RPBE predicts that CaAlF5 [Pnma] (compare: mixture) has a V_0 (RPBE) of 14.26 A^3/atom and a ΔE_f (RPBE) of -3.593 eV atom⁻¹. As measured, CaAlF5 (C2/c) has a volume of 13.09 Å³/atom (diffraction).

r2SCAN+rVV10 gives Gd2GeBr2 [P-3m1] a volume per atom of 30 A^3/atom.

r2SCAN+U gives Ag3FeO4 [C2/m] a formation energy per atom of -0.7 eV atom⁻¹.

r2SCAN+D4 gives WSe2 [P-6m2] a volume per atom of 23 A^3/atom. Measurements on WSe2 (P63/mmc) find a volume of 20.15 Å³/atom (diffraction).

HSEsol predicts that K2Li2TiS4 [Ccce] has a calculated energy band gap of 3.4 eV.

rev-vdW-DF2 gives RbI [F-43m] a magnetic moment per atom of 0.0 μB/atom.

HSE06+D3 gives Mo2TcO8 [C2/m] a calculated energy band gap of 2.4 eV.

r2SCAN+rVV10 predicts that KMnHS [Cc] has a magnetic moment per atom of 0.0 μB/atom.